HSE06 gives a nanosheet of WSeTe (biaxial strain ε_∥ = -0.5%) (remark: doubtful) an ionization energy of 5.6 eV. r²SCAN predicts that Pb2ZrSnO6 (P4mm) has a volume of 14 Å³/atom. WC gives InMnNi₂ (Fm3̄m) a volume of 13 Å³/atom. In experiments on InMnNi2 (Fm-3m), the volume is 14.01 Å³/atom (diffraction). PET-MAD-S 1.6 (machine-learned potential) predicts that SrBa₂SO₆ (Fm3̄m) has a bulk modulus of 125 GPa.